With r2SCAN, we obtain for cubic La2TcH6 (lanthanum technetium hydride) in Fm-3m, cubic a volume per atom of 11.9 A^3/atom.
With r2SCAN, we obtain for hexagonal V-Os-Be compound V2OsBe3 in P6_3/mmc, hexagonal a volume per atom of 11.1 A^3/atom.
Calculations on orthorhombic ZrTiNi2H6 (zirconium titanium nickel hydride) in Amm2, orthorhombic with r2SCAN+rVV10 yield a volume per atom of 7.3 A^3/atom.
With r2SCAN, we obtain for rhombohedral SiB6 in R-3m, rhombohedral a volume per atom of 9.2 A^3/atom. When SiB6 (Pm-3m) is measured, the volume is 10.06 Å³/atom (diffraction).
With r2SCAN+rVV10, we obtain for LiTlHPO3 in C2 a volume per atom of 13.5 A^3/atom. When it is measured, the volume is 13.84 Å³/atom (diffraction).
Calculations on cubic Ni-Cu-Au compound NiCuAu2 in Fm-3m, cubic with r2SCAN yield a volume per atom of 14.2 A^3/atom.
With r2SCAN+rVV10, we obtain for trigonal Rb3V5O14 (rubidium vanadium oxide) in P31m, trigonal a volume per atom of 15.2 A^3/atom. In the lab, Rb3V5O14 (P31m) shows a volume of 15.76 Å³/atom (296 K, diffraction).
Calculations on tetragonal ReO2I2 in I4/mmm, tetragonal with PBE yield a volume per atom of 25.0 A^3/atom.
Calculations on tetragonal LiAgGa2S4 (lithium silver gallium sulfide) in I-4, tetragonal with r2SCAN yield a volume per atom of 20.8 A^3/atom.
Calculations on ellisite (Tl3AsS3) with r2SCAN yield a volume per atom of 27.7 A^3/atom. When Tl3AsS3 (R3m) is measured, the volume is 26.41 Å³/atom (diffraction).
Calculations on cubic KTlSe (potassium thallium selenide) in P2_13, cubic with r2SCAN yield a volume per atom of 36.1 A^3/atom.
With PBEsol, we obtain for cubic La-Pt compound La4Pt3 in I-43d, cubic a volume per atom of 26.1 A^3/atom.
Calculations on monoclinic ZnSr2TeO6 in C2/m, monoclinic with HSE06 yield a volume per atom of 12.6 A^3/atom.
Calculations on tetragonal Bi2MgSe4 (bismuth magnesium selenide) in I-4m2, tetragonal with r2SCAN+rVV10 yield a volume per atom of 26.8 A^3/atom.
With PBEsol, we obtain for orthorhombic SrMg4Sb (strontium magnesium antimonide) in Cmcm, orthorhombic a volume per atom of 25.9 A^3/atom.
Calculations on CaFe2As2 in I4/mmm with r2SCAN yield a volume per atom of 18.6 A^3/atom.